First-principles data

Formula, Space group, Case, experiment, Functional, Result
ordered PbS0.375Se0.625, No. 6, under biaxial strain of -0.8% in the (001) plane, -, rev-vdW-DF2, cell parameter a 4.271 Å; lattice constant b 8.541 Å; c lattice constant 12.23 Å; calculated density 7.998 g cm⁻³; mean nearest-neighbor separation 3.002 Å; minimum first-shell coordination distance d_min of Pb 2.977 Å
AlCoRuSn, No. 99, under biaxial strain of -2% in the (001) plane, -, PBE, cell parameter a 3.038 Å; c lattice constant 6.117 Å; calculated density 8.992 g cm⁻³; mean nearest-neighbor separation 2.602 Å; minimum first-shell coordination distance d_min of Ru 2.594 Å; maximum first-shell bond length around ruthenium 3.227 Å
CrSi (chromium monosilicide), No. 198, -, "a = 4.62 Å (B20 (FeSi type)), density 5.43 g/cm³ (pycnometry)", PBE, cell parameter a 4.595 Å; calculated density 5.481 g cm⁻³; mean nearest-neighbor separation 2.312 Å; shortest interatomic distance involving Cr 2.312 Å
AlLa2O6Sc, No. 148, under biaxial strain of +2% in the (0001) plane, -, PBEsol, cell parameter a 5.667 Å; c lattice constant 13.19 Å; calculated density 6.053 g cm⁻³; mean nearest-neighbor separation 2.048 Å; minimum first-shell coordination distance d_min of La 2.424 Å; maximum first-shell bond length around lanthanum 2.424 Å
Al2Cu7Ga2, No. 187, +2% uniaxial strain parallel to [1-100], -, PBE, cell parameter a 4.209 Å; c lattice constant 10.07 Å; calculated density 6.963 g cm⁻³; mean nearest-neighbor separation 2.447 Å; minimum first-shell coordination distance d_min of Ga 2.418 Å; maximum first-shell bond length around gallium 2.908 Å
Cu2GdSn2, No. 129, -, -, PBE+U, cell parameter a 4.423 Å; c lattice constant 10.74 Å
CdSnS2, P-6m2, -, -, rev-vdW-DF2, cell parameter a 4.130 Å; c lattice constant 16.50 Å; calculated density 4.024 g cm⁻³; mean nearest-neighbor separation 2.559 Å
Ga3In9S5Se6Te, No. 157, under biaxial strain of -1% in the (0001) plane, -, PBE+D3(BJ), cell parameter a 6.715 Å; c lattice constant 16.75 Å; calculated density 5.089 g cm⁻³; mean nearest-neighbor separation 2.558 Å; minimum first-shell coordination distance d_min of Te 2.802 Å; maximum first-shell bond length around tellurium 2.802 Å
Si2GeSn, P3m1, at 2 GPa, -, PBE, cell parameter a 4.070 Å; c lattice constant 6.727 Å; calculated density 4.260 g cm⁻³; mean nearest-neighbor separation 2.429 Å; minimum first-shell coordination distance d_min of Si 2.355 Å; maximum first-shell bond length around silicon 2.542 Å
Ca2N3V, No. 15, 2 GPa, "Ca2N3V (C2/c): a = 5.595, b = 10.41, c = 11.622 Å (powder, 293 K, diffraction, on the paper's own axes)", PBEsol, cell parameter a 5.494 Å; lattice constant b 10.27 Å; c lattice constant 11.45 Å; calculated density 3.566 g cm⁻³; mean nearest-neighbor separation 1.978 Å; minimum first-shell coordination distance d_min of N 1.736 Å
MnO6SnTi2, No. 146, -, -, PBEsol, cell parameter a 5.356 Å; c lattice constant 13.69 Å; calculated density 5.352 g cm⁻³; mean nearest-neighbor separation 1.962 Å; minimum first-shell coordination distance d_min of Ti 1.860 Å; maximum first-shell bond length around titanium 2.089 Å
InGaSb2, P3m1, -1% biaxial strain in the (0001) plane, -, PBEsol, cell parameter a 4.399 Å; c lattice constant 7.373 Å; calculated density 5.751 g cm⁻³; mean nearest-neighbor separation 2.684 Å; minimum first-shell coordination distance d_min of In 2.755 Å; maximum first-shell bond length around indium 2.809 Å
ordered Si0.5Ge0.125Sn0.375, No. 8, +2% uniaxial strain parallel to [100], -, r²SCAN, cell parameter a 8.506 Å; lattice constant b 8.268 Å; c lattice constant 5.871 Å; calculated density 4.353 g cm⁻³; mean nearest-neighbor separation 2.497 Å; minimum first-shell coordination distance d_min of Si 2.425 Å
AlGa2O6Sc, No. 8, -, -, PBE, cell parameter a 11.37 Å; lattice constant b 3.062 Å; c lattice constant 6.449 Å; calculated density 4.740 g cm⁻³; mean nearest-neighbor separation 1.910 Å; cell angle beta (conventional cell) 106.4 °
B1 magnesium oxide, -, -0.8% uniaxial strain parallel to [111], "unstrained MgO (face-centered cubic, Fm-3m): a = 4.21 Å (single crystal); unstrained MgO (periclase, Fm-3m): density 3581 kg/m³ (X-ray density)", LDA, cell parameter a 4.155 Å; calculated density 3.733 g cm⁻³; mean nearest-neighbor separation 2.077 Å; minimum first-shell coordination distance d_min of Mg 2.077 Å; maximum first-shell bond length around magnesium 2.077 Å; mean ε_trans 0.136 %
AlGaInO6Sc, No. 8, under biaxial strain of -1.2% in the (001) plane, -, PBEsol, cell parameter a 12.69 Å; lattice constant b 3.131 Å; c lattice constant 5.974 Å; calculated density 5.036 g cm⁻³; mean nearest-neighbor separation 1.863 Å; minimum first-shell coordination distance d_min of O 1.779 Å
O8SrV3, No. 11, -, -, PBE+U, cell parameter a 7.599 Å; lattice constant b 5.640 Å; c lattice constant 8.178 Å; cell angle beta (conventional cell) 110.5 °
Ge2LaPd2, No. 139, 8 GPa, "Ge2LaPd2 (CeAl2Ga2 type, I4/mmm) at ambient pressure: a = 4.338, c = 10.063 Å", r²SCAN, cell parameter a 4.287 Å; calculated density 9.008 g cm⁻³; mean nearest-neighbor separation 2.624 Å; average nearest-neighbor distance at the 16-coordinate La site 3.277 Å
Ag2F12HfMo, No. 65, +2% uniaxial strain parallel to [010], -, rev-vdW-DF2, cell parameter a 7.248 Å; lattice constant b 7.416 Å; c lattice constant 9.488 Å; calculated density 4.676 g cm⁻³; mean nearest-neighbor separation 1.971 Å; minimum first-shell coordination distance d_min of Ag 2.252 Å
C2SiZr, No. 160, -, -, PBEsol, cell parameter a 3.285 Å; c lattice constant 16.88 Å; calculated density 4.528 g cm⁻³; mean nearest-neighbor separation 1.970 Å
KBiF6 (potassium hexafluorobismuthate), No. 132, 4 GPa, -, PBEsol, cell parameter a 5.267 Å; c lattice constant 8.971 Å; calculated density 4.831 g cm⁻³; mean nearest-neighbor separation 2.060 Å; minimum first-shell coordination distance d_min of F 1.999 Å; maximum first-shell bond length around fluorine 2.025 Å
ordered Ge1.5Si1.5N4, No. 174, under biaxial strain of +2% in the (0001) plane, -, PBE, cell parameter a 8.049 Å; c lattice constant 2.995 Å; calculated density 4.094 g cm⁻³; mean nearest-neighbor separation 1.794 Å; minimum first-shell coordination distance d_min of N 1.766 Å; maximum first-shell bond length around nitrogen 1.900 Å
AlIn2N3, No. 36, under biaxial strain of -1.6% in the (100) plane, -, PBE, cell parameter a 10.43 Å; lattice constant b 5.833 Å; c lattice constant 5.416 Å; calculated density 6.020 g cm⁻³; mean nearest-neighbor separation 1.988 Å; minimum first-shell coordination distance d_min of In 2.170 Å
HgInNiO4, Imma, -, -, PBE+U, cell parameter a 6.309 Å; lattice constant b 6.609 Å; c lattice constant 8.940 Å
wurtzite magnesium telluride, -, under biaxial strain of -1.5% in the (0001) plane, "unstrained MgTe (P63mc): a = 4.54, c = 7.395 Å; unstrained MgTe (wurtzite, P63mc): density 3.85 g/cm³", PBE, cell parameter a 4.537 Å; c lattice constant 7.593 Å; calculated density 3.727 g cm⁻³; mean nearest-neighbor separation 2.797 Å; minimum first-shell coordination distance d_min of Te 2.797 Å; maximum first-shell bond length around tellurium 2.817 Å
C3Ge5Si2, No. 8, -, -, PBEsol, cell parameter a 21.18 Å; lattice constant b 2.809 Å; c lattice constant 4.768 Å; calculated density 5.441 g cm⁻³; mean nearest-neighbor separation 2.034 Å; cell angle beta (conventional cell) 101.5 °
AgAuZn6, No. 166, 5 GPa, -, PBE, cell parameter a 4.374 Å; c lattice constant 21.50 Å; calculated density 9.749 g cm⁻³; mean nearest-neighbor separation 2.667 Å; minimum first-shell coordination distance d_min of Zn 2.656 Å; maximum first-shell bond length around zinc 3.121 Å
Li2O5Sn2, No. 37, +1% uniaxial strain parallel to [010], -, PBEsol, cell parameter a 6.209 Å; lattice constant b 16.79 Å; c lattice constant 5.217 Å; calculated density 4.046 g cm⁻³; mean nearest-neighbor separation 1.938 Å; minimum first-shell coordination distance d_min of Sn 1.911 Å
ordered WS0.5Se1.5, No. 31, under biaxial strain of -2.25% in the (001) plane, -, PBE+D3(BJ), cell parameter a 3.175 Å; lattice constant b 5.496 Å; c lattice constant 12.77 Å; calculated density 9.488 g cm⁻³; mean nearest-neighbor separation 2.459 Å; minimum first-shell coordination distance d_min of W 2.394 Å
Mg4SnSiO8, F-43m, -, -, PBEsol, cell parameter a 8.355 Å; calculated density 4.236 g cm⁻³; mean nearest-neighbor separation 1.873 Å
HfTi3Si4, Pm, -1.5% biaxial strain in the (001) plane, -, r²SCAN, cell parameter a 4.984 Å; lattice constant b 3.612 Å; c lattice constant 6.701 Å; calculated density 5.981 g cm⁻³; mean nearest-neighbor separation 2.478 Å; minimum first-shell coordination distance d_min of Ti 2.546 Å
CaIn, No. 221, -1% uniaxial strain parallel to [111], "unstrained CaIn (CsCl type, Pm-3m): a = 3.856 Å", r²SCAN, cell parameter a 3.837 Å; calculated density 4.552 g cm⁻³; mean nearest-neighbor separation 3.298 Å; minimum first-shell coordination distance d_min of In 3.298 Å; maximum first-shell bond length around indium 3.332 Å; mean ε_trans 0.120 %